When Sr2Ag2Pd2ZnGe3 in P2 (superlattice, 2/2 stacking) is calculated with HSE03, the theoretical band gap E_g is 0.00 eV.

When Cd2SiGeN4 in I-4 (superlattice, 3/3 stacking) is calculated with HSE06, the theoretical band gap E_g is 2.57 eV.

We ran mBEEF on cobalt disilicide in I4/mcm and found that its theoretical band gap E_g is 0.00 eV.

We ran HSE06 on Zr4In2AlGa in Cmmm (superlattice, 1/1 stacking) and found that its theoretical band gap E_g is 0.00 eV.

When MgY3Al2 in P4/mmm is calculated with WC, the theoretical band gap E_g is 0.00 eV.

When Ti2Ru3Bi2 in R3m is calculated with GLLB-SC, the theoretical band gap E_g is 0.55 eV.

When Ba2Cu2BiAs in P-3m1 (superlattice, 2/2 stacking) is calculated with HSE06, the theoretical band gap E_g is 0.00 eV.

When Pt2InGaSi2 in P-4m2 (1 + 1 superlattice) is calculated with LDA+SOC, the theoretical band gap E_g is 0.00 eV.

When LiIrNiGa in F-43m is calculated with WC, the theoretical band gap E_g is 0.00 eV.

We ran HSEsol on CrMoP2 in P-3m1 (superlattice, 1/1 stacking) and found that its theoretical band gap E_g is 0.00 eV.

We ran HSE06 on LuTi2Ir2 in I4/mmm and found that its theoretical band gap E_g is 0.00 eV.

When YSiGe in I-4m2 (superlattice, 1/1 stacking) is calculated with HSE12s, the theoretical band gap E_g is 0.00 eV.

We ran HSE06 on YCo2Si in Cmcm and found that its theoretical band gap E_g is 0.00 eV.

When 1T-SnSeS (superlattice, 1/1 stacking) is calculated with HSE06+D3, the theoretical band gap E_g is 1.74 eV. Experimentally, SnSeS (alloy, P-3m1) has a band gap of 1.59 eV (nanostructure, diffuse reflectance).

When SrLi2O2 in I41/amd is calculated with optB88-vdW, the theoretical band gap E_g is 3.29 eV.

We ran PBEsol0 on NaCuMnTe2 in P3m1 and found that its theoretical band gap E_g is 2.32 eV.

When Zr4CoPt in I422 is calculated with r2SCAN, the theoretical band gap E_g is 0.00 eV.

When Ca4Zn2Al in R-3m is calculated with TM, the theoretical band gap E_g is 0.00 eV.

When Ru2SiGe in P-3m1 (superlattice, 3/3 stacking) is calculated with PBEsol, the theoretical band gap E_g is 0.00 eV. Measurements on RuSi0.5Ge0.5 (alloy, P213) find a band gap of 0.2 eV (electrical transport).

We ran r2SCAN on Ta5Nb5Mn2 in Pmmm (superlattice, 1/1 stacking) and found that its theoretical band gap E_g is 0.00 eV.

We ran HSE06 on AgGa3AsPSe2 in Pmm2 (superlattice, 3/3 stacking) and found that its theoretical band gap E_g is 1.28 eV.

We ran DD-RSH-CAM on SiGeS4 in P-3m1 (1 + 1 superlattice) and found that its theoretical band gap E_g is 1.86 eV.

When Ru2Pt3 in R-3m is calculated with PBEsol+DMFT, the theoretical band gap E_g is 0.00 eV.

We ran HISS+SOC on Ta2Nb2FePt in Cmme (superlattice, 1/1 stacking) and found that its theoretical band gap E_g is 0.00 eV.

When rock salt lead selenide is calculated with GW (G0W0 from r2SCAN), the theoretical band gap E_g is 0.74 eV. As measured, it has a band gap of 0.27 eV (powder, diffuse reflectance).

We ran HISS on 6R-TaS2 in R3m and found that its theoretical band gap E_g is 0.00 eV.

We ran HSE06 on BaAu2Ga2 in P4/nmm and found that its theoretical band gap E_g is 0.00 eV.

We ran M11 on Cd4SSeTe2 in I-4 and found that its theoretical band gap E_g is 5.77 eV.

We ran HSE06 on MoW3 in Immm and found that its theoretical band gap E_g is 0.00 eV.

When NbPtSi in Pnma is calculated with HSE06, the theoretical band gap E_g is 0.00 eV.

We ran HSE06 on Hf2Pd2Ni2ZnGa in P-4m2 (superlattice, 1/1 stacking) and found that its theoretical band gap E_g is 0.00 eV.

We ran HSE06 on CdZr3 in I4/mmm and found that its theoretical band gap E_g is 0.00 eV.